First-principles data

Crystal & Symmetry & Case & experiment & Method & Remark & Result \\
\hline
MnFeNi4Ga2 & P4/mmm & +3% strain along [001], no Poisson relaxation & - & hybrid DFT (HSE06) & doubtful: it relaxed to a cell whose proportions differ from the given one's by over 8% & total magnetic moment per atom 1.20 μ_B/atom \\
Ga4Al3PAs6 & R3m & - & - & SevenNet-0 (machine-learned potential) & - & average volume per atom 23.2 Å^3/atom \\
CsCl-type IrGa & - & - & volume = 13.55 Å³/atom (diffraction) & DFT-PBEsol & - & average volume per atom 13.7 Å^3/atom \\
Sc2SiSe & R-3m & - & - & SCAN+rVV10 & - & electronic density of states near the Fermi level (within about 0.2 eV) 0.190 states/eV per atom; average Fermi velocity 5.557 10⁵ m/s \\
Mn3Ni5 & Cmmm & +2% strain applied along the [010] axis & - & SOGGA & - & total magnetic moment per atom 1.65 μ_B/atom \\
SnSe & Imm2 & - & SnSe (Pnma): formation enthalpy = -83.27 kJ/mol (298 K, Knudsen effusion mass spectrometry) & GAM & doubtful: it includes the strain energy of another functional's geometry & formation enthalpy -0.26 eV atom⁻¹ \\
Sm2BiO2 & I4/mmm & - & - & hybrid DFT (HSE06) & - & electronic density of states near the Fermi level (within about 0.2 eV) 0.135 states/eV per atom; spin polarization near the Fermi level 21.05 %; largest local magnetic moment (spin contribution) 4.929 μB \\
ScNi4Li & F-43m & - & - & RPA@r²SCAN & doubtful: it includes the strain energy of another functional's geometry & formation enthalpy -0.29 eV atom⁻¹ \\
C24H18N6 & P-1 & - & volume = 10.20 Å³/atom (298 K, diffraction) & rVV10 & - & average volume per atom 9.7 Å^3/atom \\
KAg2AsCl6 & R3 & on the lattice of KAg2SbCl6 & - & hybrid DFT (HSE06) & - & calculated VBM–CBM gap 4.01 eV \\
CsRbCdNiF6 & F-43m & spins alternating (001) planes & - & AM05 & - & total magnetic moment per atom 0.00 μ_B/atom \\
SrCaIr3Rh & R-3m & - & - & DFT (r2SCAN) & - & lattice constant a 5.344 angstrom; lattice parameter c 26.87 angstrom; volumetric mass density 12.10 g/cc; avg. NN distance rNN 2.834 angstrom \\
Cr2B & Fddd & +1.5% strain applied along the [100] axis & unstrained Cr2B (I4/mcm): volume = 9.67 Å³/atom (diffraction) & DFT (r2SCAN) & - & average volume per atom 9.3 Å^3/atom \\
TaNbPd4 & Cmmm & -2% biaxial strain in the (001) plane & - & hybrid DFT (HSE06) & - & electronic density of states near the Fermi level (within about 0.2 eV) 0.342 states/eV per atom; strain-induced change in total energy 19.33 meV per atom; average of the two in-plane principal stresses (tension taken as positive) -10.24 GPa \\
Fe4Pd4Ni5 & I4/m & - & - & DFT-PBEsol & - & total magnetic moment per atom 1.26 μ_B/atom \\
Ti2MnPd2CoAl2 & P-4m2 & - & - & HISS & - & electronic density of states near the Fermi level (within about 0.2 eV) 0.157 states/eV per atom; spin polarization near the Fermi level 67.75 % \\
TiCo7 & P-6m2 & biaxially strained by +1.5% in the (0001) plane & - & DFT (r2SCAN) & doubtful & electronic density of states near the Fermi level (within about 0.2 eV) 0.904 states/eV per atom; spin polarization near the Fermi level -71.72 %; largest local magnetic moment (spin contribution) 1.860 μB; strain-induced change in total energy 5.333 meV per atom; average of the two in-plane principal stresses (tension taken as positive) 5.391 GPa \\
ZrPt6Al & P4/mmm & - & - & DFT-PBEsol & - & bulk modulus K 250 GPa \\
C14 Laves phase TiCr2 & - & biaxially strained by -0.75% in the (10-10) plane & unstrained TiCr2 (P63/mmc): volume = 14.05 Å³/atom (diffraction) & CHGNet 0.3.0 (machine-learned potential) & - & average volume per atom 13.4 Å^3/atom \\
MoSn2S4Se2 & C2/m & biaxially strained by +2% in the (001) plane & - & hybrid DFT (HSE06) & - & largest local magnetic moment (spin contribution) 1.758 μB \\
Zr2PbP & P63/mmc & - & - & N12 & - & formation enthalpy -0.96 eV atom⁻¹ \\
Mg2RuIn & P63/mmc & - & - & WC & - & electronic density of states near the Fermi level (within about 0.2 eV) 0.520 states/eV per atom \\
V3Te2Se2 & C2/m & without spin polarization & - & TM & - & average volume per atom 19.0 Å^3/atom \\
TaNbInGe & P-3m1 & - & - & DFT (LDA) & - & electronic density of states near the Fermi level (within about 0.2 eV) 0.719 states/eV per atom \\
ordered Sn0.5Si3.5C & Cm & - & - & PET-OMat-S (machine-learned potential) & - & formation enthalpy 0.24 eV atom⁻¹ \\
BeAg2SiTe3S & P1 & - & - & DFT (LDA) & - & average volume per atom 24.0 Å^3/atom \\
AgMnInTe3 & Cm & 120-degree spiral spin configuration & - & PBEsol+U & - & total magnetic moment per atom 0.01 μ_B/atom \\
CrIr2 & Cmcm & - & - & DFT (r2SCAN) & - & average volume per atom 13.3 Å^3/atom \\
Sr3Li2Zn2Sb4 & P-3m1 & - & - & MACE-MPA-0 (machine-learned potential) & without LO-TO splitting & top zone-centre optical mode 355 cm-1 \\
Au & Fm-3m & -2.4% uniaxial strain along [110] & unstrained Au (Fm-3m): volume = 16.96 Å³/atom (diffraction) & MS1 & - & average volume per atom 16.8 Å^3/atom \\
Nb8Pd & Fmmm & - & - & SCAN+rVV10 & - & electronic density of states near the Fermi level (within about 0.2 eV) 0.882 states/eV per atom \\
L12 AuCu3 & Pm-3m & - & - & DFT-PBEsol & doubtful & average Fermi velocity 8.251 10⁵ m/s \\